Calculated properties

Ba2LaNbO6 (C2/m), substitutional Te impurity at the Nb site, substitution level 1/4 by r2SCAN+D3(BJ)-ATM → net spin moment of the cell 1 μB, largest spin moment on one atom 0.179 μB
BaMnP2Se8 (P-3), (10-10) surface, 5.3 Å film by r2SCAN → surface energy 0.29 J/m2
CuLaMgP2 (P3m1) by PET-MAD-S 1.6 (machine-learned potential) → volume 20.7 Å³/atom
PdAu4In (P-1) by r2SCAN → lattice constant a 4.152 Å, lattice constant b 5.147 Å, lattice constant c 5.770 Å, density 15.88 g/cm³, mean distance to the nearest neighbour 2.853 Å, mean distance from In to its 12 nearest neighbours 2.925 Å
alpha-molybdenum monoboride (100) surface, 6.2 Å slab by HSE06 → work function 4.29 eV
Ag5InSn (P4/mmm), Sb substituting for Sn, 1 in 4 by SCAN+rVV10 → density of states within about 0.4 eV of the Fermi level 0.335 states/eV per atom
Cl2F2RbSc (P4/mmm), neutral Rb vacancy, 24-atom supercell, referenced to the pure elements by MACE-MPA-0+D3(BJ) (machine-learned potential) → formation energy 4.10 eV
CrB-type strontium monogermanide (Cmcm) by r2SCAN → volume 28.8 Å³/atom [experimental value: volume 28.46 Å³/atom (diffraction)]
Ca2GaSr (110) surface (P4/mmm), 10.6 Å slab by r2SCAN → mean distance to the nearest neighbour 3.328 Å, distance between the film's outermost nuclei 8.988 Å, shortest distance between two atoms 3.086 Å
Nb2PdAl3 (P63/mmc), Ti substituting for Nb, 1 in 12 by PBEsol → substitution energy 0.12 eV
Ag5CaMg (100) surface (I-4m2), 7.1 Å slab by MGGAC → work function 4.01 eV
GaPd2Sc (P63/mmc) by HSE12s → density of states within about 0.2 eV of the Fermi level 0.543 states/eV per atom
GeLa2Rh3 (R-3m), neutral Ge vacancy, supercell size: 24 atoms by r2SCAN → mean outward shift of the defect site's first shell of neighbours 0.036 Å, largest shift of a host atom 0.105 Å
AuNb6Rh (Pm-3), substitutional Pt impurity at the Au site, substitution level 1/4 by HSE06 → density of states within about 0.4 eV of the Fermi level 0.763 states/eV per atom
AlGa2N3 (P31m), neutral Al self-interstitial, 36-atom supercell, referenced to the pure elements by r2SCAN → formation energy 8.71 eV
As7SbSc10Se2 (Pm) by HSE06 → volume 20.8 Å³/atom
Pd3RhSc4 (P4/mmm) by HSE06 → theoretical band gap 0.00 eV
Bi2MnS4 (I41/amd), substitutional Fe impurity at the Mn site, substitution level 1/4 by PBEsol → lattice constant a 7.830 Å, lattice constant c 11.06 Å, mean distance from the doped site to its 4 nearest neighbours 2.262 Å, change in volume per atom -1.123 %
Sc2Y3 (001) surface (C2/c), 8.3 Å slab by HISS (remark: doubtful: it includes the strain energy of another functional's geometry) → surface energy 1.28 J/m2
BaBiO6SnSr (F-43m) by MACE-MPA-0 (machine-learned potential) → volume 15.7 Å³/atom
cubic perovskite BaMoO3 (Pm-3m), substitutional Sc impurity at the Mo site, substitution level 1/8 by r2SCAN (remark: doubtful) → substitution energy -4.86 eV
AgAuCa6 (I4/mmm), neutral interstitial H atom, 32-atom supercell, referenced to the pure elements by r2SCAN+SOC (remark: doubtful: it includes the strain energy of another functional's geometry) → formation energy -0.77 eV
NaSe8Ti5 (C2/m), neutral Se vacancy (site 4 of 4), 28-atom supercell, referenced to the pure elements by HSE06 (remark: doubtful: it includes the strain energy of another functional's geometry) → formation energy 2.95 eV
rhombohedral BiAlO3 (R3c), Cu substituting for Bi, 1 in 8 by HSE06 → substitution energy 3.64 eV